Simulation summary

- ordered Mg0.75Cd0.25Se (R-3m): r²SCAN mean atomic volume 21.1 Å³ per atom
- Au2ZnGeTe4 (I-4): optPBE-vdW mean atomic volume 31.4 Å³ per atom
- Mn3Co4Sn (I4/mmm): r²SCAN mean atomic volume 12.3 Å³ per atom
- SrAuCuGe2 (I-4m2), under biaxial strain of +0.75% in the (001) plane: GGA-PBEsol mean atomic volume 19.7 Å³ per atom
- HfTiNbZn (P4mm): r²SCAN mean atomic volume 17.7 Å³ per atom
- TiS3 (P21/m): PET-OMat-S+D3(BJ) (machine-learned potential) mean atomic volume 17.6 Å³ per atom; vs experiment: volume 18.12 Å³/atom (293 K, diffraction)
- RbTl2NbSe4 (I-42m), at 2 GPa: r²SCAN mean atomic volume 30.3 Å³ per atom
- ScRhGa5 (P4/mmm): WC mean atomic volume 16.7 Å³ per atom
- Cu3AsSe4 (P-43m), at 0.5 GPa: r²SCAN mean atomic volume 21.3 Å³ per atom
- In2AlP3 (P3m1): GGA-PBEsol mean atomic volume 23.7 Å³ per atom
- hexagonal vanadium diboride: PET-OMAD-S (machine-learned potential) mean atomic volume 7.7 Å³ per atom; vs experiment: volume 7.82 Å³/atom (diffraction)
- ordered RbCl0.25Br0.75 (Pm-3m): r²SCAN mean atomic volume 40.3 Å³ per atom
- YHBrI (P6_3mc), -2% uniaxial deformation along [0001]: LDA mean atomic volume 22.2 Å³ per atom
- Cs2MgPbSe4 (I-42m): r²SCAN+SOC mean atomic volume 34.1 Å³ per atom
- ScAgS2 (P-42_1m): PET-MAD-S 1.6 (machine-learned potential) mean atomic volume 19.4 Å³ per atom
- Ag2ZnSiTe4 (I-42m): r²SCAN mean atomic volume 30.0 Å³ per atom
- Ta2NbCo6Ga3 (Immm): r²SCAN mean atomic volume 12.9 Å³ per atom
- γ-indium monoselenide (R3m), -1.5% uniaxial deformation along [1-100]: rev-vdW-DF2 mean atomic volume 29.7 Å³ per atom
- Ta2BP (P6_3/mmc): OFR2 mean atomic volume 13.9 Å³ per atom
- wurtzite magnesium telluride, under biaxial strain of -1.5% in the (0001) plane: B1WC mean atomic volume 32.5 Å³ per atom; vs experiment: unstrained MgTe (P63mc): volume 33.00 Å³/atom (diffraction)
- body-centered cubic tantalum, -1.2% uniaxial deformation along [111]: PET-OMat-S (machine-learned potential) mean atomic volume 18.2 Å³ per atom; vs experiment: unstrained Ta (Im-3m): volume 18.01 Å³/atom (diffraction)
- YAsO3 (R3m): LDA mean atomic volume 16.5 Å³ per atom
- spinel nickel germanate: r²SCAN mean atomic volume 9.9 Å³ per atom
- TaNi2Ga (Fm-3m): r²SCAN+rVV10 mean atomic volume 12.9 Å³ per atom; vs experiment: volume 13.05 Å³/atom (diffraction)
- RbIrS2 (R-3m): HSE06 mean atomic volume 20.9 Å³ per atom
- Hf2Zr2O (P-3m1): HSE06 mean atomic volume 18.8 Å³ per atom
- Be6S5O (P31m), under biaxial strain of +1.6% in the (0001) plane: PBEsol+D3(BJ) mean atomic volume 12.7 Å³ per atom
- NaYSSe (R3m): r²SCAN mean atomic volume 24.1 Å³ per atom
- MgZn5Te6 (P3m1): PBEsol+U mean atomic volume 28.3 Å³ per atom
- YZrAu2Ge2 (P3m1): AM05 mean atomic volume 19.2 Å³ per atom
- scheelite-type calcium molybdate, under biaxial strain of +0.5% in the (110) plane: MACE-MPA-0 (machine-learned potential) mean atomic volume 13.9 Å³ per atom; vs experiment: unstrained CaMoO4 (I41/a): volume 12.98 Å³/atom (diffraction)
- BaSiP2O8 (C2/m): r²SCAN+D4 mean atomic volume 12.4 Å³ per atom